K3WOS3Cl (Pca21): calculated and measured properties

Volume
- calculated, r2SCAN+rVV10: 26.2 Å³/atom
- experiment: 27.15 Å³/atom (diffraction)